With PBEsol, we obtain for Ta substituting for Ge in chalcopyrite ZnGeAs2 in I-42d (6.25% Ta) (remark: doubtful: the moment doesn't fit the electron count, so bands are partly filled on this k-mesh) a total spin moment per cell of 0.751 μ_B and a largest on-site spin moment of 0.330 μ_B.
Calculations on the (101) surface of ScHfAg4 in P4/mmm (13.0 Å film) with r²SCAN yield an electronic density of states near the Fermi level (within about 0.2 eV) of 0.751 states/eV per atom.
Calculations on the SnAu (110) surface in #221 (9.9 Å thick) with r²SCAN yield a surface energy of 0.4 J m-2.
Calculations on Tl_In in La3InO in #166 (1 in every 7 substituted) with optB88-vdW yield an electronic density of states near the Fermi level (within about 0.4 eV) of 0.736 states/eV per atom.
With HLE17, we obtain for a sheet of Hf2S3Te in Pm (1 layer) a calculated minimum vertical band gap of 0.448 eV.
With HSE06, we obtain for C_S in chalcopyrite CuInS2 in #122 (1 in every 16 substituted) a calculated maximum bandgap in the neighbourhood of the Fermi energy of 0.657 eV and a calculated energy of the lowest unoccupied state relative to the highest occupied state of 0.375 eV. Measurements on undoped CuInS2 (I-42d) find a band gap of 1.5 eV (optical absorption and thermoreflectance).
Calculations on a neutral Sb vacancy (3-fold site) in a sheet of Sb2S3 (30-atom cell) with r2SCAN+rVV10 (remark: doubtful) yield an E_vac − E_CBM of 5.3 eV.
With HSE06, we obtain for CdHgSe2 in #8 a unit cell dimension a of 14.45 Å, a b of 4.361 Å, a lattice constant c of 7.537 Å, a density ρ of 6.688 g/cm³, a mean distance to the closest neighbouring atom of 2.664 Å and an angle β between the conventional lattice vectors a and c of 100.1 deg.
With PET-MAD-S 1.6 (machine-learned potential), we obtain for WRuB4 in #187 a C44 of 191.0 GPa, a ν_H of 0.199, a longitudinal acoustic velocity (polycrystalline average) of 7.339 km s⁻¹, a transverse wave speed c_T in a polycrystalline solid of 4.497 km s⁻¹ and an elastic Debye temperature θ_D of 706.6 K.
With r2SCAN+D3(BJ)-ATM, we obtain for the Sc5SiTe4 (100) surface in #87 (13.6 Å thick) an E_vac − E_F of 3.2 eV.
Calculations on the KPbBi (10-10) surface in #186 (12.0 Å thick) with r²SCAN yield an E_vac − E_F of 3.4 eV.
Calculations on a two-dimensional crystal of Zr4S5SeTe2 in #6 (1-layer) with r2SCAN+D3(BJ) yield a mean distance to the closest neighbouring atom of 2.619 Å, a thickness between the outermost atoms of 3.693 Å, a unit cell dimension a of 3.773 Å and a b of 13.03 Å.
Calculations on Au_Ru in WRuNi2 in #119 (1 in every 8 substituted) with vdW-DF2 yield an electronic density of states near the Fermi level (within about 0.4 eV) of 0.901 states/eV per atom.
With r2SCAN+D3(BJ)-ATM, we obtain for the (11-20) surface of MgYPt4Al2 in R-3m (8.6 Å film) (remark: doubtful: it includes the strain energy of another functional's geometry) a surface energy of 1.7 J m-2.
Calculations on Ag4TeS5 in #87 with LDA (VWN) yield an electronic density of states near the Fermi level (within about 0.4 eV) of 0.464 states/eV per atom.
Calculations on P substituting for Se (site 4 of 4) in a sheet of Zr3TaSe8 (12.5% P) with WC yield an E_vac − E_F of 5.6 eV.